ordered Hf0.4Zr0.6N [I4/mmm, no. 139] | vdW-DF | theoretical band-gap energy: 0.00 eV
Au3Ta [Fm-3m, no. 225] | r2SCAN | theoretical band-gap energy: 0.00 eV
B7As3Sb4 [R3] | HSE06 (remark: doubtful: the k-points may have missed a band edge, or a crossing of bands) | theoretical band-gap energy: 1.59 eV
AlPtV [P6_3/mmc, no. 194], no spin | LDA | theoretical band-gap energy: 0.00 eV
Al6N2P3As [P3m1, no. 156], at 8 GPa | B3LYP | theoretical band-gap energy: 0.85 eV
Na4C4P3N [Amm2] | CAM-B3LYP | theoretical band-gap energy: 6.27 eV
In4S4TeSe [Cm] | SCAN+rVV10 | theoretical band-gap energy: 0.20 eV
wurtzite-derived Mg2PN3, -1.2% biaxial strain in the (100) plane | HSE06 | theoretical band-gap energy: 5.24 eV; vs experiment: unstrained Mg2PN3 (Cmc21): band gap 5.3 eV (powder, N K-edge X-ray emission and absorption spectroscopy)
ordered MnAl0.5Ga0.5 [P4/mmm, no. 123] | PBEsol | theoretical band-gap energy: 0.00 eV
W5Ta4 [P-3m1, no. 164] | HSE06 | theoretical band-gap energy: 0.00 eV
ZnCu2Ni6 [Fmmm, no. 69] | r²SCAN+rVV10 | theoretical band-gap energy: 0.00 eV
ZrWSe4 [P2/m] | LDA | theoretical band-gap energy: 0.00 eV
zinc-blende BeSe [F-43m], -2% biaxial strain in the (111) plane | r2SCAN | theoretical band-gap energy: 2.96 eV; vs experiment: unstrained BeSe (F-43m): band gap 4.0 eV
PbTe [P6_3/mmc, no. 194], -1% uniaxial strain along [0001] | WC | theoretical band-gap energy: 0.00 eV; vs experiment: unstrained PbTe (phase not stated): band gap 0.3 eV (298 K, from conductivity slope or optical absorption edge, not stated which)
H-type La2Si2O7, +1.6% uniaxial strain along [010], other dimensions held | r2SCAN | theoretical band-gap energy: 5.30 eV
NbZr2Hf2N5 [R-3m, no. 166], on the lattice of Hf2Ti2NbN5 | HSE06 | theoretical band-gap energy: 0.00 eV